{"compound": "WTi2C2Si", "space_group": "P3m1", "system": "neutral Si vacancy (next to 3 Ti and 3 W), 48-atom cell, from the pure elements", "method": "DFT-PBEsol", "formation enthalpy [eV]": 1.83}
{"compound": "trigonal Y2Cu2GeSn", "space_group": "No. 156", "system": "V_Cu (q = 0) center (7-fold site), 24-atom cell, from the pure elements", "method": "BEEF-vdW", "remark": "doubtful: it includes the strain energy of another functional's geometry", "formation enthalpy [eV]": 0.71}
{"compound": "Cu3Au-type Pt3Sn", "system": "Be_Pt center, 16.7% Be", "method": "v2-sregTM", "density of states within about 0.4 eV of the Fermi energy [states/eV per atom]": 0.444}
{"compound": "tetragonal Mo2NiAl5", "space_group": "No. 123", "system": "Ni_Al (q = 0) center (next to 8 Al and 4 Mo), 32-atom cell, from the pure elements", "method": "PET-OMat-S (machine-learned potential)", "formation enthalpy [eV]": 0.80}
{"compound": "SrCoGe2O6", "space_group": "C2/c", "system": "(001) surface, 7.9 Å film", "method": "DFT-PBEsol", "surface energy [J m⁻²]": 0.83}
{"compound": "monoclinic NiV2Se6", "space_group": "No. 12", "system": "Ti_V center, 1 in 6", "method": "r²SCAN+rVV10+SOC", "remark": "doubtful: it includes the strain energy of another functional's geometry", "substitution energy [eV]": -1.03}
{"compound": "tetragonal HfTa2Ge2 (100)", "space_group": "No. 127", "system": "13.9 Å film", "method": "r²SCAN+SOC", "work function [eV]": 4.41}
{"compound": "hexagonal SrPdAu4", "space_group": "No. 187", "system": "Hf_Sr center, 1 in 6", "method": "DFT-PBEsol", "density of states within about 0.4 eV of the Fermi energy [states/eV per atom]": 0.381}
{"compound": "orthorhombic CaZnO2", "space_group": "No. 62", "system": "Lu_Ca center, 1 in 8", "method": "DFT (LDA)", "remark": "doubtful: it includes the strain energy of another functional's geometry", "substitution energy [eV]": 0.11}
{"compound": "tetragonal Ti2RuB2", "space_group": "No. 127", "system": "Ru_Ti (q = 0) center, 30-atom cell", "method": "r²SCAN+SOC", "density of states within about 0.4 eV of the Fermi energy [states/eV per atom]": 0.382}
{"compound": "tetragonal Cu2MnSiS4 (100)", "space_group": "No. 121", "system": "10.6 Å film", "method": "WC", "calculated band gap [eV]": 0.19}
{"compound": "tetragonal Zn2SeTe", "space_group": "No. 122", "system": "Br_Te center, 1 in 8", "method": "SG4", "calculated largest gap near EF [eV]": 1.096, "calculated energy gap between occupied and unoccupied states [eV]": 0.000, "measured": "undoped ZnSe0.5Te0.5 (alloy, F-43m): band gap = 2.3 eV"}
{"compound": "rhombohedral Cd2Zn2S3Te (11-20)", "space_group": "No. 160", "system": "4.0 Å film", "method": "DFT-HSE06", "EA [eV]": 3.13}
{"compound": "tetragonal KNaLaTaO5", "space_group": "No. 129", "system": "Ti_Ta center, 1 in 4", "method": "DFT-r2SCAN", "total spin moment per cell [Bohr magnetons]": 1, "largest single-site spin moment (m_max) [Bohr magnetons]": 0.221}
{"compound": "trigonal Cr2NbMoN4 (11-20)", "space_group": "No. 156", "system": "7.0 Å film", "method": "DFT-r2SCAN", "surface energy [J m⁻²]": 2.53}
{"compound": "RuO2", "space_group": "P42/mnm", "system": "(110) surface, 15.8 Å film", "method": "DFT-PBEsol", "density of states within about 0.2 eV of the Fermi energy [states/eV per atom]": 0.619}
{"compound": "trigonal TiTa3Nb2C3", "space_group": "No. 156", "system": "V_C (q = 0) center (site 1 of 3), 36-atom cell, from the pure elements", "method": "DFT-HSE06", "remark": "doubtful: it includes the strain energy of another functional's geometry", "formation enthalpy [eV]": 3.48}
{"compound": "Co5CuAl6", "space_group": "Cmmm", "system": "Mn substituting for Co (site 3 of 3), 5% Mn", "method": "DFT-r2SCAN", "remark": "doubtful", "total spin moment per cell [Bohr magnetons]": 12.88}
{"compound": "LaPtAs", "system": "(110) film, about 7 Å thick (on the ordered crystal's own axes), with Y for the outermost La", "method": "DFT-PBEsol", "average nearest-neighbour interatomic distance [angstrom]": 2.613, "thickness t measured between outermost atomic centres [angstrom]": 6.282, "dNN between a substituted site and the rest of the film [angstrom]": 2.841}
{"compound": "tetragonal YSc2Ni3 (110)", "space_group": "No. 123", "system": "6.8 Å film", "method": "optPBE-vdW", "remark": "doubtful: it includes the strain energy of another functional's geometry", "surface energy [J m⁻²]": 1.32}
{"compound": "monoclinic ZrTiO4", "space_group": "No. 4", "method": "DFT-HSE06", "calculated minimum vertical band gap [eV]": 4.330, "measured": "ZrTiO4 (alloy, Pbcn): band gap = 3.65 eV (diffuse reflectance at room temperature)"}
{"compound": "fergusonite YNbO4", "space_group": "C2/c", "system": "Gd substituting for Nb, 1 in 4", "method": "DFT-PBEsol", "lattice parameter along the a axis [angstrom]": 7.291, "unit-cell parameter b [angstrom]": 10.90, "c-axis length [angstrom]": 5.246, "mean distance between the dopant and its 4 nearest neighbours [angstrom]": 2.207, "ΔV_atom/V_atom [%]": 2.425}
{"compound": "NiAuSn6", "space_group": "R-3", "system": "(11-20) surface, 12.7 Å film", "method": "r²SCAN+rVV10", "remark": "doubtful: it includes the strain energy of another functional's geometry", "surface energy [J m⁻²]": 0.70}
{"compound": "orthorhombic CaTi2O4", "space_group": "No. 63", "system": "Pb_Ti center, 1 in 12", "method": "DFT-PBEsol", "density of states within about 0.4 eV of the Fermi energy [states/eV per atom]": 0.416}
{"compound": "HfTa4VC4", "space_group": "R-3m", "system": "neutral Ta vacancy (site 1 of 2), 40-atom cell, from the pure elements", "method": "DFT-r2SCAN", "formation enthalpy [eV]": 5.76}
{"compound": "trigonal ZrPtSe2Te2", "space_group": "No. 164", "system": "V_Te (q = 0) center, 24-atom cell", "method": "rev-vdW-DF2", "density of states within about 0.4 eV of the Fermi energy [states/eV per atom]": 0.380}
{"compound": "Pb3SnSe4", "system": "(110) film, about 12 Å thick ({100} on the underlying cubic axes), with Ge for the outermost Sn", "method": "DFT-HSE06", "EA [eV]": 3.29}
{"compound": "monoclinic TaO2 (001)", "space_group": "No. 14", "system": "5.1 Å film", "method": "r²SCAN+rVV10", "ionisation energy [eV]": 4.88}
{"compound": "La3VAlS7", "space_group": "P63", "system": "neutral Al-on-La antisite, 24-atom cell", "method": "r²SCAN+rVV10", "remark": "not the ground state", "calculated largest gap near EF [eV]": 0.551, "calculated energy gap between occupied and unoccupied states [eV]": 0.551}
{"compound": "tetragonal Ti2WNi", "space_group": "No. 123", "method": "DFT-r2SCAN", "density of states within about 0.4 eV of the Fermi energy [states/eV per atom]": 0.881}
{"compound": "tetragonal V3Cr", "space_group": "No. 123", "method": "DFT-r2SCAN", "V/N [Å3/atom]": 12.7}
{"compound": "Ta3W2Ru", "space_group": "P4/mmm", "system": "(110) surface, 4.5 Å film", "method": "r²SCAN+SOC", "remark": "doubtful", "density of states within about 0.2 eV of the Fermi energy [states/eV per atom]": 1.102}